Computed values

Compound & Symmetry & Case & Functional & Remark & Result & observed \\
\hline
ordered W$_{0.5}$Mo$_{0.5}$Ge$_{0.5}$Si$_{1.5}$ & #99 & +2% biaxial strain in the (001) plane & DFT (PBEsol) & - & calculated bandgap energy 0.00 eV & - \\
TaZrC & #156 & on the lattice of TaVC & optB88-vdW & - & calculated bandgap energy 0.00 eV & - \\
B$_{2}$S$_{2}$Te & #109 & -2.4% uniaxial strain along [110] & DFT (PBE) & - & unit cell dimension a 6.203 Å; lattice constant c 8.766 Å; mass density 4.203 g/cm³; average nearest-neighbor distance ⟨d$_{NN}$⟩ 2.006 Å; minimum first-shell distance around Te 2.255 Å; longest Te bond length in the first coordination shell 2.255 Å & - \\
NbMoTe$_{3}$ & #11 & - & PET-MAD-S 1.6 (machine-learned potential) & - & cell volume per atom 24.6 Å3/atom & - \\
KNiGa3O6 & P-1 & - & DFT (r2SCAN) & - & largest single-site spin moment (m$_{max}$) 1.690 μB & - \\
YLuO$_{3}$ & #156 & - & AM05 & - & cell volume per atom 12.7 Å3/atom & - \\
In$_{2}$NCl & - & two-dimensional (2D) nanosheet & DFT (PBE) & - & unit cell dimension a 3.634 Å; lattice parameter b 11.05 Å; average nearest-neighbor distance ⟨d$_{NN}$⟩ 2.209 Å; vertical height h between the lowest and highest atoms 5.731 Å & - \\
Y2O3 & P6/mmm & - & GW (G0W0@PBE) & - & calculated bandgap energy 3.46 eV & Y2O3 (Ia-3): band gap = 5.6 eV (approximate) \\
tetragonal BaFe2As2 & I4/mmm & -1.5% biaxial strain in the (110) plane & DFT (PBE) & doubtful & cell volume per atom 19.5 Å3/atom & unstrained BaFe2As2 (I4/mmm): volume = 20.43 Å³/atom (293 K, diffraction) \\
InAl3PAs3 & Pm & -2.4% uniaxial strain along [001] & PET-OMat-S (machine-learned potential) & - & strain energy 4.094 meV atom⁻¹; σ (uniaxial, tension positive) -2.263 GPa & - \\
VO$_{2}$F & #123 & - & rSCAN & - & D(E) averaged from about 0.2 eV below to about 0.2 eV above E$_{F}$ 0.252 states/eV per atom; average electron speed at the Fermi level 2.695 10⁵ m/s & - \\
Ba$_{2}$RuPbO$_{6}$ & #123 & +3.6% uniaxial strain along [100], other dimensions held & DFT (PBEsol) & - & net magnetic moment μ 0.29 μ_B/atom & - \\
Al$_{6}$N$_{5}$P & #8 & -1% biaxial strain in the (001) plane & MACE-MPA-0 (machine-learned potential) & - & cell volume per atom 12.0 Å3/atom & - \\
ordered Sn$_{0.75}$Ge$_{0.25}$Se & #74 & - & MACE-MPA-0 (machine-learned potential) & - & formation energy from the elements -0.37 eV per atom & - \\
Eu$_{2}$HgAl & #225 & - & DFT (LDA) & doubtful & D(E) averaged from about 0.2 eV below to about 0.2 eV above E$_{F}$ 0.706 states/eV per atom; spin polarisation near the Fermi level 4.77 % & - \\
TiCrS$_{2}$ & #164 & - & DFT (PBEsol) & - & calculated bandgap energy 0.00 eV & - \\
TiCr$_{3}$Al$_{2}$C$_{2}$ & #156 & +1.2% uniaxial strain along [11-20] & DFT (PBEsol) & - & cell volume per atom 11.5 Å3/atom & - \\
MoN & F-43m & - & PET-OMat-S (machine-learned potential) & - & cell volume per atom 12.5 Å3/atom & MoN (P63mc): volume = 10.01 Å³/atom (diffraction) \\
ordered Cd$_{0.5}$Zn$_{0.5}$SiO$_{3}$ & #146 & +2% uniaxial strain along [1-100] & DFT (PBE) & doubtful & hole effective mass (harmonic mean over directions) 2.241 mₑ & - \\
W2S3Se & - & sheet & DFT (r2SCAN) & doubtful & hole effective mass (harmonic mean over directions) 0.407 mₑ & - \\
ZrGeSi$_{4}$N$_{8}$ & #6 & - & DFT (r2SCAN) & - & formation energy from the elements -1.05 eV per atom & - \\
ordered W$_{0.5}$Mo$_{0.5}$SSe & #6 & -4.5% biaxial strain in the (001) plane & GFN1-xTB (tight binding) & doubtful: it relaxed to a cell whose proportions differ from the given one's by over 8% & hole effective mass (harmonic mean over directions) 1.353 mₑ; strain energy 48.24 meV atom⁻¹; average in-plane stress (tensile positive) -10.45 GPa & - \\
ordered Ga$_{0.75}$Al$_{0.25}$N & #26 & -1.5% uniaxial strain along [100] & DFT (PBE) & - & cell volume per atom 11.4 Å3/atom & - \\
CsCl-type ErZn & - & - & DFT (PBEsol) & not the ground state & elastic modulus C$_{12}$ 42.18 GPa; elastic modulus C$_{44}$ 50.08 GPa; largest single-site spin moment (m$_{max}$) 2.435 μB; ν$_{VRH}$ 0.242; longitudinal acoustic velocity (polycrystalline average) 3.356 km/s; polycrystalline transverse sound velocity 1.957 km/s & - \\